Calculated properties

1. MoS2 (space group P63/mmc), (0001) surface: r2SCAN+rVV10 E<sub>vac</sub> − E<sub>VBM</sub> 5.7 eV; vs experimental value: MoS2 (2H monolayer, P63/mmc): ionisation energy 6.02 eV (monolayer, UPS)
2. LiReO2F4 (space group P-421m), (001) surface: r2SCAN+rVV10 E<sub>vac</sub> − E<sub>VBM</sub> 9.4 eV
3. Ti(NO3)4 (space group P21/c), (011) surface: r2SCAN+rVV10 E<sub>vac</sub> − E<sub>VBM</sub> 9.0 eV
4. (110)-oriented beta-aluminium fluoride surface: r²SCAN E<sub>vac</sub> − E<sub>VBM</sub> 10.6 eV